Q: What does HISS give for Pd3 Sn1 (No. 166)?
A: The theoretical band-gap energy is 0.00 eV.

Task: estimate the HSE06 result for Mg2ZnO3 (I4/mmm) (+1.2% uniaxial strain along [110]).
Answer: theoretical lowest direct bandgap 5.118 eV

Q: What does r2SCAN give for Bi1 Cs1 F6 K2 (No. 146)?
A: The ε∞ (isotropic average) is 2.185, the zero-frequency electronic refractive index (directional average) is 1.478 and the linear birefringence (e-ray index minus o-ray index) is -0.015.

Task: estimate the PET-MAD-S 1.6 (machine-learned potential) result for Cu1 In1 Sn1 (No. 131).
Answer: mean atomic volume 21.5 A^3/atom

Q: What does MS1 give for Cl4 Pb1 Sr1 (No. 123)?
A: The E_f is -1.89 eV atom⁻¹.

Task: estimate the HSE06 result for Ag1 Au1 Pt2 Zr8 (No. 139) (-1.6% biaxial strain parallel to (100)).
Answer: mean atomic volume 20.2 A^3/atom

Task: estimate the r2SCAN+rVV10 result for Bi1 Cd2 O6 Sb1 (No. 148).
Answer: effective mass of electrons 0.76 m_e

Q: What does PBEsol give for Eu2 O2 Se1 (No. 164) (-1% [112̄0] uniaxial strain)?
A: The mean atomic volume is 17.9 A^3/atom.

Task: estimate the PBEsol result for hexagonal Mn₃Ge (No. 194) (+2.4% equibiaxial strain in (0001), other strain components zero).
Answer: lowest zone-center optical phonon frequency (negative if imaginary) 116.1 cm⁻¹

Q: What does PBEsol give for LaRu2GeP (I4mm)?
A: The E_f is -0.93 eV atom⁻¹.

Q: What does r2SCAN+D3(BJ)-ATM give for Ca3WO6 (P21/c) (-1.2% biaxial strain in the (100) plane)?
A: The strain energy per atom is 2.930 meV atom⁻¹ and the mean in-plane stress σ∥ (positive = tensile) is -3.088 GPa.

Task: estimate the HSE06 result for Ga1 Ir1 Mg1 Ru1 (No. 216).
Answer: compression modulus 195 GPa

Q: What does r2SCAN+D3(BJ) give for S5 Se1 Sn1 Ti2 (No. 156) (in the unit cell of Hf₂SnS₅Se)?
A: The theoretical lowest direct bandgap is 0.241 eV.

Q: What does HSEsol give for ordered AlP₀.₈Sb₀.₂ (No. 160) (+1% equibiaxial strain in (0001), other strain components zero)?
A: The theoretical band-gap energy is 0.59 eV.

Task: estimate the r2SCAN result for ScNi2Si (P63/mmc).
Answer: E_f -0.76 eV atom⁻¹

Task: estimate the PET-MAD-S 1.6+D3(BJ) (machine-learned potential) result for As1 Cl1 Se1 (No. 156) (+1.5% biaxial strain parallel to (0001)).
Answer: mean atomic volume 24.2 A^3/atom

Q: What does HSE06 give for In1 Zr3 (No. 194)?
A: The E_f is -0.26 eV atom⁻¹.

Q: What does LDA give for Ag1 Au1 Br2 Cl2 (No. 2) (remark: doubtful: it includes the strain energy of another functional's geometry)?
A: The E_f is -0.47 eV atom⁻¹.

Task: estimate the rigid-ion Morse (force field) result for ordered Ba₀.₂₅Sr₀.₇₅O (No. 221) (-1% biaxial strain parallel to (001)) (remark: without LO-TO splitting).
Answer: highest Γ-point phonon frequency 462 cm⁻¹

Q: What does PET-OMat-S (machine-learned potential) give for Co3 Ir3 Ni2 Si4 (No. 121)?
A: The mean atomic volume is 13.5 A^3/atom.

Q: What does N12-SX give for Br6 Rb1 Sc1 Zn1 (No. 149)?
A: The theoretical lowest direct bandgap is 4.215 eV.

Task: estimate the r2SCAN result for In3 Ir2 Ta3 (No. 189).
Answer: theoretical band-gap energy 0.00 eV

Task: estimate the Stillinger-Weber (force field) result for Hg3Zn3S5Se (P3m1).
Answer: compression modulus 81 GPa

Q: What does PBEsol give for Mo1 P1 (No. 187) (applied [112̄0]–[11̄00] shear of +2.25%) (remark: without LO-TO splitting)?
A: The highest Γ-point phonon frequency is 412 cm⁻¹.
Experiment gives unstrained Mo1 P1 (P-6m2) a highest zone-centre phonon of 409 cm⁻¹ (single crystal, Raman at room temperature).

Q: What does HSE06 give for Be2 Hg2 Te7 Zn3 (No. 160)?
A: The theoretical lowest direct bandgap is 1.401 eV.

Q: What does PET-OMAD-S (machine-learned potential) give for ordered Sr₀.₅Ca₁.₅Zn (No. 123) (remark: without LO-TO splitting)?
A: The highest Γ-point phonon frequency is 175 cm⁻¹.

Task: estimate the PBEsol result for TiAg5 (P4/mmm).
Answer: compression modulus 122 GPa

Q: What does evGW@r2SCAN give for ordered Mg₀.₇₅Zn₀.₂₅O (No. 65) (+2% equibiaxial strain in (001), other strain components zero)?
A: The theoretical band-gap energy is 6.44 eV.

Q: What does WC give for V2Al3Zn3 (C222) (remark: doubtful: it includes the strain energy of another functional's geometry)?
A: The excess enthalpy over a mechanical mixture of I4/mmm VAl₃ and I4/mmm VZn₃ is -1.943 meV atom⁻¹.

Q: What does MS-PBEl give for InAlP2 (I-42d)?
A: The mean atomic volume is 23.3 A^3/atom.

Q: What does PBEsol give for Mg3Cu2In (P4/mmm) (+0.75% biaxial strain in the (001) plane)?
A: The lowest zone-center optical phonon frequency (negative if imaginary) is 58.73 cm⁻¹.

Q: What does PBEsol give for As2 B1 Ga2 Sb1 (No. 156)?
A: The lowest zone-center optical phonon frequency (negative if imaginary) is 54.19 cm⁻¹.